{"formula": "tetragonal FeCs3Br5", "sg": "I4/mcm", "xc": "r²SCAN", "mass per unit volume [g/cm^3]": 3.96, "ΔE vs. competing phases [meV/atom]": -3, "cohesive energy E_c [eV atom⁻¹]": 3.13}
{"formula": "tetragonal ZnYAsO", "sg": "P4/nmm", "xc": "r²SCAN", "mass per unit volume [g/cm^3]": 5.91, "ΔE vs. competing phases [meV/atom]": -24, "cohesive energy E_c [eV atom⁻¹]": 4.85}
{"formula": "cubic InHfPd2", "sg": "Fm-3m", "xc": "r²SCAN", "elastic shear modulus [GPa]": 40, "Young's modulus (Y) [GPa]": 110}
{"formula": "Ta7W5", "sg": "Cmmm", "xc": "r²SCAN", "formation energy per atom [eV atom⁻¹]": -0.1}
{"formula": "monoclinic Fe2MnCa8N8", "sg": "C2/m", "xc": "r²SCAN", "B_0 [GPa]": 81}
{"formula": "orthorhombic TiHfN", "sg": "Cmmm", "xc": "r²SCAN", "electrical resistivity of a square nanowire 8 nm wide at 300 K (r2SCAN) [μΩ-cm]": 22.2}
{"formula": "orthorhombic InNaK2Sb2", "sg": "Cmce", "xc": "r²SCAN", "mass per unit volume [g/cm^3]": 3.74, "ΔE vs. competing phases [meV/atom]": -67, "cohesive energy E_c [eV atom⁻¹]": 2.35, "experiment": "InNaK2Sb2 (phase not stated): density 3.784 g/cm³ (calculated from X-ray cell)"}
{"formula": "tetragonal Zr2Fe2Ca3SiO12", "sg": "I4_1/acd", "xc": "r2SCAN+U", "elastic shear modulus [GPa]": 65, "Young's modulus (Y) [GPa]": 166}
{"formula": "rhombohedral Zr3Sc5N8", "sg": "R-3m", "xc": "r2SCAN with the coupling to phonons", "Sommerfeld constant from r2SCAN with any spin-orbit coupling correction included [mJ/(mol K²)]": 10.08}
{"formula": "stillwellite-type BaBPO5", "xc": "r²SCAN", "frequency of the highest optical mode at q = 0 neglecting LO–TO splitting [1/cm]": 1196, "dominant Raman peak position (120–400 cm⁻¹ window) [1/cm]": 260, "scattering efficiency S of the strongest band at Raman shifts from 120 to 400 cm⁻¹ [10⁻⁹ per cm and steradian]": 10.4, "Raman area ratio A_peak/A_total (strongest peak within 120–400 cm⁻¹ over full spectrum) [%]": 8, "total Raman scattering efficiency in the 120–400 cm⁻¹ range (excluding LO modes) [10⁻⁹ per cm and steradian]": 28.3}
{"formula": "double perovskite WMgBa2O6", "xc": "HSE", "HSE06 maximum zone-center phonon frequency without the non-analytical term correction [1/cm]": 832, "band strength A of the most intense infrared absorption with the HSE06 hybrid functional [km/mol per formula unit]": 5566, "HSE06 total integrated infrared absorption intensity per unit volume [km/mol per Å³]": 73.57, "fraction of the total IR intensity in the strongest line (HSE06) [%]": 57, "strongest IR-active phonon frequency from the HSE06 hybrid functional [1/cm]": 274, "experiment": "highest zone-centre phonon 812 cm⁻¹ (powder, Raman)"}
{"formula": "hexagonal GaBa3N3", "sg": "P6_3/m", "xc": "a fit to the RPA's screening (on r2SCAN's bands)", "inverse range of the dielectric screening [Å⁻¹]": 1.23}
{"formula": "tetragonal Sr4SbAsO", "sg": "I4mm", "case": "temperature: 300", "xc": "Boltzmann equation in PET-MAD, on a structure that the potential relaxed and DFT didn't", "fractional contribution of the wave-like channel to κ_ph at T = 300 K from the BTE using a machine-learning potential (MLP) [%]": 6.63, "proportion of heat-carrying phonon scattering due to 4-phonon interactions at 300 K (Peierls-Boltzmann equation, machine-learning force field) [%]": 12.1, "phonon MFP at 50% of cumulative κ_L at 300 K from the Boltzmann transport equation with an MLIP [nm]": 17.1, "aa component of the lattice thermal conductivity tensor at 300 K (phonon Boltzmann equation, ML interatomic potential) [W m⁻¹ K⁻¹]": 2.10, "bb component of the lattice thermal conductivity tensor at 300 K (BTE with MLIP force constants) [W m⁻¹ K⁻¹]": 2.10, "lattice thermal conductivity κ_L in the c direction at 300 K from the phonon BTE with a machine learning interatomic potential [W m⁻¹ K⁻¹]": 1.27}
{"formula": "tetragonal Zr2HfSi2", "sg": "P4/mbm", "case": "(100) surface plane", "xc": "r²SCAN", "workfunction [eV]": 3.7}
{"formula": "monoclinic V3Ti2C4", "sg": "C2/m", "xc": "isotropic Eliashberg theory in r2SCAN", "superconducting transition temperature from isotropic Eliashberg theory [K]": 0.0}
{"formula": "tetragonal AlGaCo2", "sg": "P4/mmm", "xc": "r²SCAN", "mass per unit volume [g/cm^3]": 7.75, "ΔE vs. competing phases [meV/atom]": -1, "cohesive energy E_c [eV atom⁻¹]": 4.34, "total DOS at the Fermi energy [per eV per atom]": 0.29}
{"formula": "orthorhombic InLa3Te6", "sg": "Pnnm", "xc": "r2SCAN+rVV10", "remark": "without LO-TO splitting", "maximum zone-center phonon frequency (no LO-TO splitting) [1/cm]": 207}
{"formula": "cubic SnPd3H", "sg": "Pm-3m", "case": "element: Pd", "xc": "r2SCAN, harmonic", "softest optical mode frequency at the Γ point (r2SCAN, negative for an unstable mode) [1/cm]": 102, "r2SCAN wavenumber of the highest optical mode at Γ excluding the non-analytical term [1/cm]": 377, "lowest r2SCAN vibrational frequency among modes that double the unit cell (negative for an imaginary mode) [1/cm]": 25, "largest-magnitude imaginary frequency in the r2SCAN phonon spectrum (shown as negative, 0 if none) [1/cm]": 0, "highest phonon frequency calculated with r2SCAN [1/cm]": 503, "mode-averaged phonon frequency ω_avg from the r2SCAN meta-GGA [1/cm]": 176}
{"formula": "cubic Pd12ZrLa3", "sg": "Im-3m", "xc": "r²SCAN", "V/N [Å3/atom]": 18}
{"formula": "Ti3Pd2", "sg": "P4/mmm", "xc": "GGA-PBEsol", "B_0 [GPa]": 160}
{"formula": "NaScTe2", "sg": "R-3m", "xc": "full matrix elements in PBEsol, on HSE06's bands", "remark": "not converged", "mobility of holes computed using the full matrix elements [cm²/Vs]": 120}
{"formula": "hexagonal In3PtCa3Ge2", "sg": "P-62m", "xc": "the Boltzmann equation for a metal (on r2SCAN's electron-phonon coupling, with PBEsol's spin-orbit correction)", "r2SCAN electron mean free path at 300 K, including any spin-orbit correction [nm]": 10.4, "ρ_ph(300 K) [μΩ-cm]": 36.31, "300 K resistivity of 8-nm-wide square nanowires from r2SCAN, corrected for spin-orbit interaction where applicable [μΩ-cm]": 68.7, "Drude relaxation time at 300 K (r2SCAN, with any spin-orbit correction) [fs]": 14.6, "maximum-to-minimum directional resistivity ratio from r2SCAN with any spin-orbit coupling correction": 1.04, "phonon-limited resistivity at 300 K along the most conductive direction (r2SCAN, with any spin-orbit correction) [μΩ-cm]": 35.46}
{"formula": "AgCu2AsTe4", "sg": "I-4", "xc": "r²SCAN", "V/N [Å3/atom]": 28}
{"formula": "monoclinic HgAg2SiSe2S2", "sg": "C2", "case": "(100) surface plane", "xc": "r²SCAN", "surface energy σ [J/m²]": 0.3}
{"formula": "monoclinic Mn2HgCuO6", "sg": "C2/m", "xc": "HSE06, on the structure from r2SCAN+U", "high-frequency dielectric constant ε_∞": 5.11}
{"formula": "orthorhombic SnZnF4", "sg": "Cmc2_1", "xc": "r2SCANh", "formation energy per atom [eV atom⁻¹]": -2.5}
{"formula": "NaSi2N3", "sg": "Cmc21", "xc": "r2SCAN+rVV10", "elastic shear modulus [GPa]": 125, "Young's modulus (Y) [GPa]": 310}
{"formula": "tetragonal AlMg2AgTe4", "sg": "I-42m", "case": "bands: hse06, direction: fastest, kelvin: 300, field: 20, length: 50, deformation: 1.7", "xc": "ensemble Monte Carlo (on r2SCAN's valleys corrected by HSE06, with an input set by hand)", "remark": "with an input chosen by hand", "transient electron drift velocity averaged over the initial 50 nm at 20 kV/cm [10⁷ cm/s]": 0.85, "electron drift mobility in the field direction from Monte Carlo simulation [cm²/Vs]": 690}
{"formula": "Fe4RhGe", "sg": "P4/mmm", "xc": "r²SCAN", "formation energy per atom [eV atom⁻¹]": -0.1}
{"formula": "cubic TiSrO3", "sg": "Pm-3m", "xc": "r2SCAN+U", "V/N [Å3/atom]": 12, "experiment": "volume 11.91 Å³/atom (diffraction)"}
{"formula": "ZrZn", "sg": "Pm-3m", "xc": "r2SCAN, intrinsic part, bands filled at 300 K", "r2SCAN spin Hall conductivity with spin polarization parallel to the spin current [ħ/e S/cm]": 0, "σ_SH (r2SCAN) [ħ/e S/cm]": -391}
{"formula": "hexagonal BeCu3Mg2", "sg": "P6_3/mmc", "xc": "isotropic Eliashberg theory in r2SCAN", "r2SCAN-based isotropic Migdal–Eliashberg critical temperature corrected for spin-orbit interaction where applicable [K]": 0.0}